Calculations on AlInScN₃ (space group P3m1, #156) with HSE03 yield a calculated maximum bandgap in the neighbourhood of the Fermi energy of 2.658 eV and a calculated HOMO-LUMO energy gap ΔE_HL of 2.658 eV.
Calculations on P substituting for Se in WSSe (space group P-6m2) (1 in 8) with PBE+D3(BJ) yield a calculated maximum bandgap in the neighbourhood of the Fermi energy of 0.439 eV and a calculated HOMO-LUMO energy gap ΔE_HL of 0.000 eV. Experimentally, WSSe (P3m1) has an optical gap of 1.9 eV (film, 1 layer, 0 K, photoluminescence).
Calculations on ordered CaTe₀.₇₅Se₀.₂₅ (space group Pm-3m, #221) with HSE06@PBE yield a calculated maximum bandgap in the neighbourhood of the Fermi energy of 2.460 eV and a calculated HOMO-LUMO energy gap ΔE_HL of 2.460 eV.
With HSE06@PBE, we obtain for a neutral nitrogen self-interstitial (Nᵢ) in SiGe₂N₄ (space group I-42d, #122) (periodic cell with 28 atoms) a calculated maximum bandgap in the neighbourhood of the Fermi energy of 1.611 eV, a calculated HOMO-LUMO energy gap ΔE_HL of 1.611 eV, a total spin magnetic moment of the cell of 1 Bohr magnetons and a largest single-site spin moment (m_max) of 0.174 Bohr magnetons.
Calculations on neutral interstitial fluorine (Fᵢ) in Mn₄MgO₆ (space group P-1, #2) (periodic cell with 33 atoms) with r2SCAN meta-GGA yield a calculated maximum bandgap in the neighbourhood of the Fermi energy of 0.649 eV and a calculated HOMO-LUMO energy gap ΔE_HL of 0.649 eV.
With r2SCAN meta-GGA, we obtain for Ag substituting for Pb in PbF2 (space group Fm-3m) (1 in 8) a calculated maximum bandgap in the neighbourhood of the Fermi energy of 4.790 eV and a calculated HOMO-LUMO energy gap ΔE_HL of 0.000 eV. Measurements on undoped PbF2 (Fm-3m) find a band gap of 5.84 eV (298 K, reflectance).
Calculations on Mg₄H₂O₅ (space group P-3m1, #164) with r2SCAN0 yield a calculated maximum bandgap in the neighbourhood of the Fermi energy of 7.454 eV and a calculated HOMO-LUMO energy gap ΔE_HL of 7.454 eV.
With HSE06 hybrid DFT, we obtain for ordered Mg₃Sb₀.₅As₁.₅ (space group Cm, #8) a calculated maximum bandgap in the neighbourhood of the Fermi energy of 1.352 eV and a calculated HOMO-LUMO energy gap ΔE_HL of 1.352 eV.
Calculations on titanium-site bismuth (Bi(Ti)) in ordered Hf₀.₇₅Ti₀.₂₅S₁.₂₅Se₀.₇₅ (space group P3m1, #156) (1 out of 4) with HSEsol yield a calculated maximum bandgap in the neighbourhood of the Fermi energy of 0.677 eV, a calculated HOMO-LUMO energy gap ΔE_HL of 0.000 eV, a total spin magnetic moment of the cell of 1 Bohr magnetons and a largest single-site spin moment (m_max) of 0.102 Bohr magnetons.
With r2SCAN meta-GGA, we obtain for a neutral missing aluminum atom (V(Al)) (6-fold site) in theta-Al₂O₃ (space group C2/m, #12) (periodic cell with 30 atoms) a calculated maximum bandgap in the neighbourhood of the Fermi energy of 5.240 eV and a calculated HOMO-LUMO energy gap ΔE_HL of 0.054 eV. Measurements on undoped Al2O3 (θ, C2/m) find a band gap of 7.4 eV.
With r2SCAN+rVV10, we obtain for selenium-site sulfur (S(Se)) (site 1 of 4) in ordered W₀.₅Mo₀.₅SeTe (space group P3m1, #156) (1 out of 12) a calculated maximum bandgap in the neighbourhood of the Fermi energy of 0.536 eV and a calculated HOMO-LUMO energy gap ΔE_HL of 0.536 eV.
With PBE0@PBE, we obtain for a neutral missing sulfur atom (V(S)) in Al₂CS (space group R3m, #160) (-2% biaxial epitaxial strain on (0001) (ordered-phase indexing), 28-atom simulation cell) a calculated maximum bandgap in the neighbourhood of the Fermi energy of 2.389 eV and a calculated HOMO-LUMO energy gap ΔE_HL of 2.389 eV.